Within r²SCAN, monoclinic Ta4WC2N3 [Cm] is found to have a N(E) within ~0.4 eV of EF of 0.319 states/eV per atom. orthorhombic La3Mn2N5 [Immm] was studied in HSE12s (remark: not the ground state), where its maximum local spin moment equals 3.277 μ_B. Within GGA-PBEsol, a film, in (001) orientation, of BaCuSe2 (approximately 9 Å thick, indexed in the unit cell of the ordered structure) is found to have a calculated bandgap of 0.00 eV. A neutral W vacancy (V_W) in rhombohedral ordered W1.5Mo1.5Al [R32] (32 atoms per supercell) was studied in r²SCAN, where its average outward displacement of the defect's nearest neighbors equals -0.002 Å and its maximum host-atom displacement Δr_max equals 0.100 Å. The (10-10) face of hexagonal Hf2AlB6 [P6/mmm] (thickness t = 4.6 Å) was studied in optB88-vdW, where its N(E) within ~0.2 eV of EF equals 0.443 states/eV per atom. A sheet of VS2 [Cmce] (2 layers) was studied in LDA, where its magnetic moment equals 0.00 μB per atom. A film, in (001) orientation, of Ti2Rh3 (thickness ≈ 8 Å, Ni substituted for the outermost Rh) was studied in HSE, where its WF equals 5.09 eV. The (1 0 0) face of orthorhombic Y2Ge5 [Pmmn] (thickness t = 5.8 Å) was studied in r²SCAN (remark: doubtful), where its N(E) within ~0.2 eV of EF equals 0.611 states/eV per atom. Within r²SCAN, the (11-20) surface of AgAuPdSn [P3m1] (6.2 Å film) is found to have a N(E) within ~0.2 eV of EF of 0.353 states/eV per atom. Se incorporated on the O sublattice (Se_O) (2-fold site) in orthorhombic CoVO4 [Cmcm] (1 of 24 replaced) was studied in evGW0@r2SCAN, where its calculated largest Eg near the Fermi energy equals 1.976 eV and its calculated gap between the highest occupied and lowest unoccupied levels equals 1.976 eV. Cs2Na2Mg3CdSb4 [Cm] was studied in SevenNet-0 (machine-learned potential), where its ΔHf equals -0.48 eV per atom. The (1 0 0) face of tetragonal Ti2Ga5 [P4/mbm] (thickness t = 18.1 Å) was studied in HSE, where its WF equals 3.91 eV. Within r²SCAN, triclinic ordered Cu2HgSiTe2.5S1.5 [P1] is found to have a ΔHf of -0.25 eV per atom. Within r2SCAN+SOC, Li incorporated on the Si sublattice (Li_Si) in hexagonal YSi2 (yttrium disilicide) [P6/mmm] (12.5% Li-doped) is found to have a N(E) within ~0.4 eV of EF of 0.346 states/eV per atom. Zr6RuTe2 [P-62m] was studied in LDA, where its N(E) within ~0.4 eV of EF equals 0.810 states/eV per atom. Within r2SCAN+rVV10, the (1 1 0) face of tetragonal Ga2SiSe [I-42d] (thickness t = 10.0 Å) is found to have an electron affinity (EA) of 4.27 eV. Within HLE16, In incorporated on the Mg sublattice (In_Mg) in karrooite (magnesium dititanate) [Cmcm] (1 of 6 replaced) is found to have a total spin magnetic moment of the cell of 1 μ_B and a maximum local spin moment of 0.136 μ_B. Within r²SCAN, tetragonal CeNi2Ge2 [I4/mmm] is found to have a N(E) within ~0.4 eV of EF of 1.786 states/eV per atom, a spin polarization P close to the Fermi level of 33.26 % and a maximum local spin moment of 0.332 μ_B. Hg incorporated on the Cd sublattice (Hg_Cd) (site 2 of 3) in monoclinic Mg3Cd3SSe5 [Cm] (1 of 9 replaced) was studied in MS1, where its calculated largest Eg near the Fermi energy equals 1.861 eV and its calculated gap between the highest occupied and lowest unoccupied levels equals 1.861 eV. Within mBEEF, a neutral Nb vacancy (V_Nb) (site 3 of 4) in tetragonal Nb7Mo [P4/mmm] (Nb-rich case, periodic cell with 32 atoms) (remark: doubtful: it includes the strain energy of another functional's geometry) is found to have a defect formation enthalpy ΔHf of 2.95 eV. Zr incorporated on the Ta sublattice (Zr_Ta) (site 1 of 2) in hexagonal Ta4SnC2As [P-6m2] (1 of 16 replaced) was studied in rev-vdW-DF2 (remark: doubtful: it includes the strain energy of another functional's geometry), where its ΔE_sub equals -0.92 eV. A neutral Te vacancy (V_Te) (site 8 of 8) in trigonal Ti2Pd3Te8Se2 [P3m1] (45 atoms per supercell) was studied in optB88-vdW, where its N(E) within ~0.4 eV of EF equals 0.597 states/eV per atom. Within HSE, the (1 1 1) face of ceria (CeO2) [Fm-3m] (thickness t = 9.3 Å) is found to have an electron affinity (EA) of 3.64 eV. When CeO2 (Fm-3m) is measured, the electron affinity is 4 eV (from conduction band minimum versus vacuum). Co2FeAl [Fm-3m] was studied in GGA-PBEsol, where its N(E) within ~0.4 eV of EF equals 0.442 states/eV per atom, its spin polarization P close to the Fermi level equals -3.04 % and its maximum local spin moment equals 2.738 μ_B. In experiments on CoFe0.5Al0.5 (Pm-3m), the ordered moment is 2.68 μB (film, 10 nm, for Fe, 300 K, XMCD sum rules).